Simulation summary

Formula & Symmetry & Case & Functional & Remark & Result & experimental value \\
\hline
tetragonal lead titanate & - & +3.6% biaxial strain in the (100) plane, other dimensions held & DFT (PBEsol) & - & mean distance to the nearest neighbour 1.998 Å; shortest distance from Ti to its first shell of neighbours 1.746 Å; longest distance from Ti to its first shell of neighbours 2.043 Å & - \\
Ca2Fe5B4 & Fmmm & - & DFT (PBE) & - & net magnetic moment 0.5 μB/atom & - \\
Sn2CGe & P-4m2 & - & DFT (r2SCAN) & - & formation energy 0.6 eV/atom & - \\
tetragonal FeCoPtNi & P4mm & - & DFT (PBE) & - & net magnetic moment 1.4 μB/atom & Fe0.25Co0.25Ni0.25Pt0.25 (alloy, Fm-3m): saturation moment per atom 1.464 μB (magnetization isotherm at 50 K) \\
trigonal LuYO3 & P3m1 & - & DFT (r2SCAN) & - & hole mass (harmonic mean over directions) 0.882 m_e & - \\
monoclinic AgHgAsS3 & Cc & -0.5% biaxial strain in the (001) plane & PET-OMat-S (machine-learned potential) & - & energy relative to the unstrained cell 0.232 meV/atom; mean in-plane stress, positive in tension -0.320 GPa & - \\
orthorhombic AlB2N3 & Cmc2_1 & -1.6% biaxial strain in the (010) plane & DFT (PBE) & - & energy relative to the unstrained cell 6.782 meV/atom; mean in-plane stress, positive in tension -9.170 GPa & - \\
hexagonal Sc3Co13B2 & P6/mmm & - & DFT (PBE) & - & net magnetic moment 0.8 μB/atom & - \\
rhombohedral alumina & R-3 & - & DFT (PBE) & - & volume 9 Å³/atom & Al2O3 (R-3c): volume 8.47 Å³/atom (diffraction) \\
monoclinic ordered GaAs0.25Sb0.5P0.25 & Pm & on the lattice of In4AsSb2P & PBEsol+D3(BJ) & doubtful & density of states within about 0.2 eV of the Fermi level 0.076 states/eV per atom & - \\
chalcopyrite CuGaSe2 & I-42d & at 6 GPa & hybrid DFT (HSE06) & - & calculated smallest direct gap 1.633 eV & CuGaSe2 (chalcopyrite, I-42d) at ambient pressure: band gap 1.68 eV \\
rhombohedral FeNi & R-3m & - & PW91 & - & density of states within about 0.2 eV of the Fermi level 0.906 states/eV per atom; mean Fermi velocity 3.464 10⁵ m/s; spin polarisation near the Fermi level -65.44 %; largest spin moment on one atom 2.613 μB; energy relative to the CsCl type structure -57.10 meV/atom & Fe0.5Ni0.5 (alloy, Fm-3m): ordered moment 2.54 μB (single crystal, for Fe, 300 K, disordered, neutron scattering) \\
CdZnSe2 & P-4m2 & - & DFT (PBEsol) & - & lattice constant a 4.124 Å; lattice constant c 5.920 Å; density 5.535 g/cm³; mean distance to the nearest neighbour 2.500 Å & - \\
rhombohedral ordered AlP0.6Sb0.4 & R3m & - & DFT (PBE) & - & calculated smallest direct gap 0.439 eV & - \\
monoclinic CoAu2AgSn4 & P2/m & - & DFT (PBEsol) & - & volume 21 Å³/atom & - \\
osbornite (titanium nitride) & - & - & GFN1-xTB (tight binding) & - & shear modulus (Hill average) 102.7 GPa; Young's modulus (Hill average) 268.9 GPa; elastic constant C11 372.9 GPa; elastic constant C12 167.0 GPa; elastic constant C44 102.5 GPa & shear modulus 176.2 GPa, Young's modulus 440 GPa, C11 631 GPa (cubic), C12 171 GPa (cubic), C44 163 GPa (cubic) \\